r2SCAN gives cubic Al14CuNi18Zr6 in Pm-3, No. 200 an E_f of -0.57 eV atom⁻¹.
r2SCAN gives Gd2Ru2O7 in Fd-3m a mean atomic volume of 12.2 Å³/atom.
r²SCAN+U predicts that Cr2Si5O12 in P-1 has an E_f of -2.81 eV atom⁻¹.
r2SCAN gives CuZnGaS3 in I212121 a mean atomic volume of 18.9 Å³/atom.
HSE06 gives monoclinic WMnCu2Te5 in C2, No. 5 a calculated band gap of 0.00 eV.
r2SCAN gives rhombohedral MoCo3N4 in R3m, No. 160 a largest atomic magnetic moment of 1.82 μ_B, a magnetic polarization J of 0.00 T, a Fermi-level spin polarization magnitude of 0.00 % and an energy change from FM to the most stable non-FM ordering of -7 meV per magnetic atom.
r²SCAN+U predicts that Ru2WO6 in P42/mnm has a calculated band gap of 0.00 eV.
r²SCAN+U gives rhombohedral Cr5O12 in R-3, No. 148 a density of 3.02 g cm⁻³ and an E_hull (compound itself excluded from the hull) of -7 meV/atom.
r2SCAN gives Na3Ba3GaAs4 in P63mc a density of 4.23 g cm⁻³, an E_hull (compound itself excluded from the hull) of 8 meV/atom and a cohesive energy (E_coh) of 3.14 eV atom⁻¹.
HSE06 predicts that monoclinic Os2Ca2O7 in C2, No. 5 has a calculated band gap of 1.68 eV. Experimentally, Os2Ca2O7 (Imma) has an optical gap of 0.24 eV (roughly, a direct gap, at 20 K, by linear extrapolation of optical conductivity, on a polycrystal).
r²SCAN+rVV10 predicts that orthorhombic HgSe in Pnma, No. 62 has a calculated E_g (direct) of 1.65 eV. As measured, HgSe (F-43m) has a band gap of 0.0 eV (zero-gap material).
PBEsol+DMFT at 600 K with a fixed double counting gives Co2Pd14S7 in Fmm2 (double counting: fixed, bands: pbesol, kelvin: 600) a smaller of the magnetic-ion shares of the valence and conduction band edge states in DMFT, taken as 0 when no gap exists or a wide band sets it of 0.00 %.
HSE06 predicts that Pr2MgCrO6 in P-1 (remark: 4f levels left out) has a calculated E_g (direct) of 2.50 eV.
PBEsol+DMFT at 600 K with U = 7.4 eV, J = 0.92 eV and a fixed double counting gives Fe4GaAl3 in Im-3m (u: 7.4, j: 0.92, double counting: fixed, bands: pbesol, kelvin: 600) a smaller of the magnetic-ion shares of the valence and conduction band edge states in DMFT, taken as 0 when no gap exists or a wide band sets it of 0.00 %.
r²SCAN+U+rVV10 gives orthorhombic MnSeO3 in Pnma, No. 62 a calculated E_g (direct) of 3.68 eV.
r2SCAN gives YS2 in P21/c a magnetic moment of 0.00 μB/atom.